Simulation summary

crystal  symmetry  case  theory  remark  theoretical energy gap [eV]  observed
Cu4Se4Ti  I-42m, no. 121  -  HSE06  -  2.09  Cu4Se4Ti (cubic, sulvanite-related 2x2x2 superstructure, F-43c): band gap 1.15 eV (film, spectroscopic ellipsometry)
Pd3Zn  Pm-3m, no. 221  -  HSE06  -  0.00  -
La2O7Zr2  Fd-3m, no. 227  -  HSE06  -  5.59  -
AlF6Sc  Fm-3m, no. 225  -  HSE06  -  9.22  -
Pd6Ag3Sn  C2/m  no spin  r2SCAN  -  0.00  -
HfMgO3  R-3, no. 148  -  DD-r2SCANH with spin-orbit coupling  -  8.06  -
defect chalcopyrite Ga2Te4Zn  -  -  G0W0 with spin-orbit coupling  -  1.81  band gap 1.35 eV (defect chalcopyrite, 298 K, structure uncertain)
CsI3Mg  P63/mmc, no. 194  -  HSE06  -  4.06  band gap 4.8 eV (CsNiCl3 type, approximate value)
Ni3Sn-type Pt3U  -  -  r2SCAN  -  0.00  band gap 0 eV (a metal, no gap)
Al5MoRu6  Immm, no. 71  -  r2SCAN  -  0.00  -
O5PSb  C2/c, no. 15  -  r2SCAN+rVV10  -  3.77  -
Ba2InTe5Y  Cmc21, no. 36  -  DD-r2SCANH with spin-orbit coupling  -  1.43  band gap 1.36 eV (powder, diffuse reflectance)
Sc4GeSe3  P2/c  -  r2SCAN  -  0.00  -
BaPd2S4  P21/m, no. 11  -  HSE06  -  1.78  -
MoN6Ti5  C2/m, no. 12  -  HSE06  -  0.00  -
Cu4O32Rh3S8Sc  C2/m, no. 12  -  HSE06  -  1.99  -
kesterite-type Cu2Se4SnZn  -  -  r2SCAN  without spin-orbit coupling  0.08  band gap 0.95 eV (tetragonal (kesterite or stannite), 300 K, spectroscopic ellipsometry)
Ga2S5Se  P1, no. 1  -  HSE06  -  1.96  -
Se3Y2  R-3m, no. 166  -  HSE06  -  2.55  -
C16O48Ti7V  P-1, no. 2  -  HSE06  -  3.07  -
NbO8Sr6  Fm-3m, no. 225  -  HSE06  -  1.30  -
IrSb2  P21/c, no. 14  -  HSE06  -  0.76  band gap 0.98 eV (polycrystal, from high-temperature transport measurements)
Mg32Rh31Si32Ti  Cm, no. 8  -  r2SCAN  -  0.00  -
As2STm3  Immm, no. 71  -  r2SCAN  4f levels left out  0.00  -
Au2Bi2Ca3  Cmmm, no. 65  -  HSE06  -  0.00  -
Ag2Al2Te3Se  C2  -  HSE06  -  2.07  -
Fe3S2Se4  Pm, no. 6  -  HSE06  -  1.53  -
Ag16Be7CdGe8S32  I-4, no. 82  -  r2SCANh  -  2.51  -
LiNaSe  Pnma, no. 62  -  DD-r2SCANH with spin-orbit coupling  -  4.51  -
Rb2GeSe3  C2/m  -  HSE06  -  2.45  -
MnP-type PdGe  Pnma  -  revTPSS  -  0.00  -
Cr3O28P8WZn4  P1, no. 1  -  r2SCAN+U  -  2.46  -